DFT results

compound  symmetry  case  theory  result  lab value
monoclinic HfW7  C2/m  -  DFT-r2SCAN  bulk modulus B 282 GPa  -
tetragonal NaTa6Nb4S4  P4/mmm  -  DFT-r2SCAN  bulk modulus B 74 GPa  -
Zr30BeIn4CBi18  P-31m  (10-12) surface  DFT-r2SCAN  surface energy γ 1.09 J m-2  -
tetragonal CaCu2Si2  I4/mmm  (101) slab  DFT-r2SCAN  surface energy γ 1.29 J m-2  -
trigonal CaSnF6  P-31c  -  DFT-HSE06  calculated energy band gap 8.08 eV  -
tetragonal Ta2MoAs  P4/nmm  -  r²SCAN+rVV10  crystallographic density D_x 13.07 g/cc; decomposition energy (negative if stable) 93 meV atom⁻¹; crystal binding energy relative to isolated atoms 6.72 eV/atom; DOS at E_F 0.35 per eV per atom  -
hexagonal MgTa2N3  P6_3/mcm  -  DFT-HSE06  calculated energy band gap 0.16 eV  -
MgMn4Ta4Nb4O24  P1  -  DFT-HSE06  volume 11.9 Å^3/atom  -
orthorhombic Li2SnTeO6  Pnn2  -  r²SCAN+rVV10  energy separation to the next conduction band at the CBM 1.76 eV; minimum energy spacing between the highest and second-highest valence bands near the band edge 0.09 eV; minimum eigenvalue of the hole effective-mass tensor 1.28 m_e; largest principal effective mass of holes 9.07 m_e; splitting between the spin-up and spin-down valence band maxima 0.00 eV; splitting between the top two valence bands at the VBM 0.23 eV  -
Rb2LiAlAs2  Ibam  -  HSE06 with spin-orbit coupling  HSE06+SOC band gap 2.45 eV; E_inv (HSE06, negative for inverted bands) 2.53 eV  -
BeB2  P-3m1  -  DFT-r2SCAN  crystallographic density D_x 2.32 g/cc; crystal binding energy relative to isolated atoms 5.29 eV/atom; DOS at E_F 0.141 per eV per atom  BeB2 (phase not stated): density = 2.42 g/cm³ (pycnometry)
tetragonal Li2BaSnS4  I-42m  -  r²SCAN+rVV10  volume 23.6 Å^3/atom  -
triclinic TlZnBO3  P-1  -  DFT-r2SCAN  rigidity modulus 14 GPa; elastic modulus 33 GPa  -
monoclinic Bi4Ga2O9  P2_1/c  -  DFT-r2SCAN  crystallographic density D_x 7.62 g/cc; decomposition energy (negative if stable) 30 meV atom⁻¹; crystal binding energy relative to isolated atoms 4.19 eV/atom  -
Sm3Ru2Ge4  C2/m  (20-1) surface  DFT-r2SCAN  work function 3.00 eV  -
trigonal Cr9Te16  P-3m1  -  r²SCAN+rVV10  crystallographic density D_x 6.51 g/cc; decomposition energy (negative if stable) 8 meV atom⁻¹; crystal binding energy relative to isolated atoms 3.36 eV/atom; DOS at E_F 0.33 per eV per atom  -
rhombohedral MoIn26P26Cl  R3m  (10-14) slab  r²SCAN+rVV10  surface energy γ 0.77 J m-2  -
rhombohedral InSbSe3  R-3  -  r²SCAN+rVV10  rigidity modulus 16 GPa; elastic modulus 45 GPa  -
monoclinic SrPb2NdGaTi3O12  P2_1  -  DFT-r2SCAN  crystallographic density D_x 7.25 g/cc; decomposition energy (negative if stable) 20 meV atom⁻¹  -
monoclinic B7N5  C2/m  -  DFT-r2SCAN  magnetic moment per atom 0.00 Bohr magnetons per atom  -
cubic FeRuRhGe  F-43m  (211) slab  DFT-r2SCAN  surface energy γ 2.01 J m-2  -
tetragonal LaTa2Ru3  P4/mmm  -  DFT-r2SCAN  magnetic moment per atom 0.00 Bohr magnetons per atom  -
triclinic Cd2CoMnSi2O10  P-1  -  DFT-r2SCAN  ΔH_f -2.00 eV/atom  -
K2MnAlO4  I-4  -  r²SCAN+U  bulk modulus B 70 GPa  -
cubic magnesium telluride  Pm-3n  -  DFT-r2SCAN  rigidity modulus 7 GPa; elastic modulus 20 GPa  -
trigonal Mg2Pd6B  P-3m1  -  DFT-r2SCAN  ΔH_f -0.54 eV/atom  -
trigonal SrCuRhS3  P-31m  -  DFT-r2SCAN  ΔH_f -1.05 eV/atom  -
tetragonal BiCdO2Cl  P4mm  (001) slab  r²SCAN+rVV10  surface energy γ 0.65 J m-2  -
tetragonal Pd2CuAl  I4/mmm  (112) slab  DFT-r2SCAN  surface energy γ 1.56 J m-2  -
monoclinic Lu2WO6  P2/c  -  DFT-r2SCAN  rigidity modulus 85 GPa; elastic modulus 221 GPa  -
orthorhombic iron monoaluminide  Imma  -  DFT-r2SCAN  maximum local magnetic moment 2.38 μB; saturation magnetization 0.00 T; unsigned degree of spin polarisation at E_F 0.00 %; energetic preference for ferromagnetism over the lowest-lying alternative ordering -41.9 meV per magnetic atom  FeAl (Pm-3m): ordered moment = 0 μB (for Fe)
monoclinic WPt  P2/m  -  DFT-PBEsol  ΔH_f -0.16 eV/atom  -